Calculated properties

Formula & Space group & Case & Functional & Remark & Result & measured \\
\hline
H2 Lu1 O2 Sc1 & P$\bar{4}$m2 & temperature: 300, grain: 20, mass of: Sc, mass: 175.0 & Boltzmann equation in r²SCAN, with Sc's mass set to 175 & - & share of the lattice thermal conductivity that is tunnelling between modes at 300 K by the Boltzmann equation in r2SCAN, with one element's mass changed 1.00 %; share of the heat-carrying phonons' scattering that is by four-phonon collisions at 300 K by the Boltzmann equation in r2SCAN, with one element's mass changed 7.0 %; free path beyond which half of the heat is carried at 300 K by the Boltzmann equation in r2SCAN, with one element's mass changed 45.7 nm; lattice thermal conductivity along a at 300 K by the Boltzmann equation in r2SCAN, with one element's mass changed 14.08 W/(m K); lattice thermal conductivity along b at 300 K by the Boltzmann equation in r2SCAN, with one element's mass changed 14.08 W/(m K); lattice thermal conductivity along c at 300 K by the Boltzmann equation in r2SCAN, with one element's mass changed 12.22 W/(m K) & - \\
BePt$_{4}$S$_{5}$ & No. 84 & - & r2SCAN & - & density 8.71 g/cm³; energy above competing phases 130 meV/atom; cohesive energy 4.68 eV/atom & - \\
CuCoO2 & P42/mmc & - & r²SCAN+U & - & bulk modulus 150 GPa & - \\
MoAl$_{2}$As$_{2}$S$_{2}$ & No. 160 & - & r2SCAN & - & static permittivity 11.7 & - \\
Ba2CuTeO6 & P-1 & - & r²SCAN+U & - & volume 14.2 Å³/atom & Ba2CuTeO6 (I4/m): volume 13.50 Å³/atom (diffraction) \\
ordered Ca$_{2}$Ge$_{0.5}$Si$_{0.5}$ & No. 65 & (130) surface & r2SCAN & perhaps lowered by a distortion & surface energy 0.59 J/m2 & - \\
Nb$_{2}$Be$_{17}$ & No. 166 & wavelength: 633, thickness: 10 & PBEsol & - & yellowness b* 4; chroma C* 4; share of sunlight that a flat surface absorbs 44 %; transmittance of daylight through a film 10 nm thick 26 %; width of the hyperbolic range of photon energy 0.00 eV; contrast of the reflectance between polarisations at 633 nm 2 points & - \\
Ba$_{2}$SrMoO$_{6}$ & No. 14 & element: Sr & r²SCAN+U, harmonic & - & lowest optical phonon at Γ (negative if imaginary) by r2SCAN+U 43 cm⁻¹; highest phonon at Γ without the LO shift by r2SCAN+U 781 cm⁻¹; lowest phonon among the waves that double the cell (negative if imaginary) by r2SCAN+U 32 cm⁻¹; most imaginary phonon (negative, or 0 if there is none) by r2SCAN+U 0 cm⁻¹; top of the phonon spectrum by r2SCAN+U 781 cm⁻¹; mean phonon frequency by r2SCAN+U 278 cm⁻¹ & - \\
BO & I-42d & - & r2SCAN & - & net moment 0.00 μB/atom & - \\
ordered W$_{0.5}$Mo$_{0.5}$S$_{2}$ & No. 187 & - & TASK & - & computed band gap 1.29 eV & W0.5Mo0.5S2 (alloy, P63/mmc): band gap 1.4 eV (photoluminescence at ambient conditions) \\
LaThBiTe & No. 129 & - & r2SCAN & - & volume 30.9 Å³/atom & - \\
wurtzite carborundum & - & - & r2SCAN & - & depth of absorption at 30.4 nm by TDDFT 50.5 nm; depth of absorption at 58.4 nm by TDDFT 10.1 nm; reflectance at 30.4 nm by TDDFT 0.78 %; reflectance at 58.4 nm by TDDFT 40.9 % & - \\
monteponite (cadmium monoxide) & - & - & HSE06 & - & computed least direct gap 2.35 eV & smallest direct gap 2.26 eV (polycrystal, optical, degenerate n-type, annealed at 900 C, Burstein shifted, photocurrent spectroscopy) \\
Sc2Cd2O & P4/nmm & - & r²SCAN+rVV10 & - & density 5.92 g/cm³; energy above competing phases 71 meV/atom; cohesive energy 4.22 eV/atom; states at Fermi level 0.33 per eV per atom & - \\
Zr3Zn & Pm-3m & - & r²SCAN+rVV10 & - & energy of formation -0.13 eV/atom & - \\
pseudowollastonite-type strontium metagermanate & No. 15 & - & r2SCAN & - & net moment 0.00 μB/atom & - \\
Na2CrO2 & P-3m1 & - & r2SCAN & - & shear modulus 26 GPa; Young's modulus 68 GPa & - \\
BaCu$_{2}$O$_{4}$ & No. 69 & - & r²SCAN+U & - & energy of formation -1.40 eV/atom & - \\
ZrTaSiBO$_{8}$ & No. 119 & - & HSE06 & - & computed least direct gap 5.13 eV & - \\
La4Os6O19 & I23 & - & r2SCAN & only rough, in a semimetal & ratio of the second-greatest to the greatest of the three principal plasma energies 0.80 & - \\
MgAl$_{2}$Ge$_{2}$ & No. 164 & - & r²SCAN+rVV10 & - & volume 19.5 Å³/atom & - \\
dialuminum tritelluride & No. 36 & - & r2SCAN & - & computed band gap 0.39 eV & Al2Te3 (phase not stated): band gap 2.5 eV \\
MgSb$_{3}$Te$_{2}$ & No. 164 & - & r²SCAN+rVV10, for the best-conducting or the mean polarisation & above a zero of ε1 at 0.68 eV that is too damped to count & energy of the lowest plasmon for the best-conducting or the mean polarisation 5.29 eV & - \\
CaBiF$_{6}$ & No. 148 & (01$\bar{1}$2) surface & r2SCAN & - & surface energy 0.33 J/m2 & - \\